{"compound": "Ba2SrPbS4", "space_group": "P2/m, No. 10", "system": "lattice parameters set to Ba2SrCaS4 values", "method": "DFT-r2SCAN", "computed smallest direct gap [eV]": 2.823}
{"compound": "Cs6AgAuSe2", "space_group": "P-6m2", "method": "DFT-r2SCAN", "energy of formation [eV/atom]": -0.64}
{"compound": "Rb2Pt3S4", "space_group": "Fmmm, No. 69", "method": "DFT-PBEsol", "lattice constant a [Å]": 6.382, "lattice constant b [Å]": 10.85, "lattice constant c [Å]": 12.83, "density [g/cm³]": 6.613, "mean distance to the nearest neighbour [Å]": 2.603, "shortest distance from Rb to its first shell of neighbours [Å]": 3.516, "expt.": "a = 6.39, b = 10.84, c = 13.3 Å (diffraction, on the paper's own axes)"}
{"compound": "ordered NiAl0.5In0.5", "space_group": "Pmma, No. 51", "method": "DFT-r2SCAN", "longest distance from Al to its first shell of neighbours [Å]": 2.945}